At the PET-OMat-S (machine-learned potential) level, KAu2SbSe4 (I-42m, tetragonal) (remark: without LO-TO splitting) shows a highest zone-center phonon frequency of 183 cm⁻¹.
According to DFT (PBEsol), HfTiOS (P-3m1) (remark: without LO-TO splitting) has a highest zone-center phonon frequency of 467 cm⁻¹.
At the Stillinger-Weber (force field) level, Cd2ZnTe3 (P3m1, trigonal) (+1% biaxial strain in the (0001) plane) (remark: without LO-TO splitting) shows a highest zone-center phonon frequency of 259 cm⁻¹.
At the HISS level, Au7Co (Fm-3m) (remark: not the ground state; without LO-TO splitting) shows a highest zone-center phonon frequency of 157 cm⁻¹.
At the HSE06 hybrid DFT level, Mg6PtAg (I4/mmm, tetragonal) (remark: without LO-TO splitting) shows a highest zone-center phonon frequency of 276 cm⁻¹.
According to PET-OMAD-S (machine-learned potential), Ba3Al2 (P-3m1, trigonal) (remark: without LO-TO splitting) has a highest zone-center phonon frequency of 168 cm⁻¹.
According to PET-OMat-S (machine-learned potential), V6NiPt (Pm-3) (remark: without LO-TO splitting) has a highest zone-center phonon frequency of 334 cm⁻¹.
According to r2SCAN meta-GGA, CoPt3Al4 (R3, rhombohedral) (remark: without LO-TO splitting) has a highest zone-center phonon frequency of 372 cm⁻¹.
At the DFT (PBEsol) level, Ru2NiAl3 (P-3m1) (+3% biaxial strain in the (0001) plane) (remark: without LO-TO splitting) shows a highest zone-center phonon frequency of 375 cm⁻¹.
At the DFT (PBEsol) level, Ca2ZrMnO6 (Fm-3m, cubic) (remark: not the ground state; without LO-TO splitting) shows a highest zone-center phonon frequency of 874 cm⁻¹.
According to PET-MAD-S 1.6 (machine-learned potential), Sn2Ge3S2Te3 (Cm, monoclinic) (+1% uniaxial strain along [100]) (remark: without LO-TO splitting) has a highest zone-center phonon frequency of 259 cm⁻¹.
According to r2SCAN meta-GGA, Sc8Zr2ZnHg (I4/mmm, tetragonal) (remark: without LO-TO splitting) has a highest zone-center phonon frequency of 222 cm⁻¹.
According to HSE06 hybrid DFT, Na2InGaSe4 (I-42m, tetragonal) (remark: without LO-TO splitting) has a highest zone-center phonon frequency of 261 cm⁻¹.
According to HSE12s, In3Ge2Bi2 (C2/m, monoclinic) (remark: without LO-TO splitting) has a highest zone-center phonon frequency of 208 cm⁻¹.
According to HSE06 hybrid DFT, ReMn2Ga (Fm-3m, cubic) (remark: doubtful: the cells may be in different spin or electronic states, so their differences needn't come from the stated change; without LO-TO splitting) has a highest zone-center phonon frequency of 335 cm⁻¹.
According to PET-MAD-S 1.6 (machine-learned potential), CsRbSeF6 (P3m1, trigonal) (remark: without LO-TO splitting) has a highest zone-center phonon frequency of 522 cm⁻¹.
At the PET-OMat-S+D3(BJ) (machine-learned potential) level, γ-InSe (remark: without LO-TO splitting) shows a highest zone-center phonon frequency of 221 cm⁻¹. Experiment gives InSe (R3m) a highest zone-centre phonon of 225 cm⁻¹ (γ (3R), single crystal, A1 nonpolar mode, Raman scattering).
At the CHGNet 0.3.0 (machine-learned potential) level, LaPdSn (P-62m) (+3% uniaxial strain along [11-20]) (remark: without LO-TO splitting) shows a highest zone-center phonon frequency of 101 cm⁻¹.
According to PET-MAD-S 1.6 (machine-learned potential), CsMg4P2As (P4/mmm, tetragonal) (remark: without LO-TO splitting) has a highest zone-center phonon frequency of 354 cm⁻¹.
According to EAM (force field), Au2Ag3 (R-3m) (remark: without LO-TO splitting) has a highest zone-center phonon frequency of 156 cm⁻¹.
According to r2SCAN meta-GGA, TaNbGe (Fmmm) (+1% uniaxial strain along [001]) (remark: without LO-TO splitting) has a highest zone-center phonon frequency of 298 cm⁻¹.
According to Stillinger-Weber (force field), Cd5STe4 (R3m, rhombohedral) (+1.6% uniaxial strain along [1-100]) (remark: without LO-TO splitting) has a highest zone-center phonon frequency of 329 cm⁻¹.
According to vdW-DF-C09, SrMg2H6 (P-31m, trigonal) (remark: without LO-TO splitting) has a highest zone-center phonon frequency of 1350 cm⁻¹.
At the MACE-MPA-0 (machine-learned potential) level, GaScIn2N4 (Cmmm) (remark: without LO-TO splitting) shows a highest zone-center phonon frequency of 581 cm⁻¹.
According to AM05, cubic MgO2 (+1.5% uniaxial strain along [001]) (remark: without LO-TO splitting) has a highest zone-center phonon frequency of 910 cm⁻¹.
At the DFT (PBEsol) level, PbZnSeTe (P3m1, trigonal) (on the lattice of CdZnSeTe) (remark: without LO-TO splitting) shows a highest zone-center phonon frequency of 238 cm⁻¹.
At the r2SCAN meta-GGA level, CoPt2Ni (P2/m) (+2.4% biaxial strain in the (001) plane, other dimensions held) (remark: without LO-TO splitting) shows a highest zone-center phonon frequency of 222 cm⁻¹.
At the DFT (PBEsol) level, Sc3HfZr2Ni6 (C2/m, monoclinic) (remark: without LO-TO splitting) shows a highest zone-center phonon frequency of 241 cm⁻¹.
According to r2SCAN meta-GGA, rocksalt CdO (-2.4% uniaxial strain along [001], other dimensions held) (remark: without LO-TO splitting) has a highest zone-center phonon frequency of 331 cm⁻¹. Experiment gives unstrained CdO (rocksalt, Fm-3m) a highest zone-centre phonon of 262 cm⁻¹ (infrared measurements).
According to EAM (force field), χ-WCo3 (-3% biaxial strain in the (0001) plane, other dimensions held) (remark: without LO-TO splitting) has a highest zone-center phonon frequency of 334 cm⁻¹.
According to PET-OMAD-S (machine-learned potential), PbSi3C3Sn (Pm, monoclinic) (remark: doubtful: it relaxed to a cell whose proportions differ from the given one's by over 8%; without LO-TO splitting) has a highest zone-center phonon frequency of 793 cm⁻¹.
According to PET-OMAD-S (machine-learned potential), chalcopyrite CdGeAs2 (+2.4% shear strain between [001] and [110]) (remark: without LO-TO splitting) has a highest zone-center phonon frequency of 259 cm⁻¹. Experimentally, unstrained CdGeAs2 (I-42d) has a highest zone-centre phonon of 273.7 cm⁻¹ (room-temperature micro-Raman).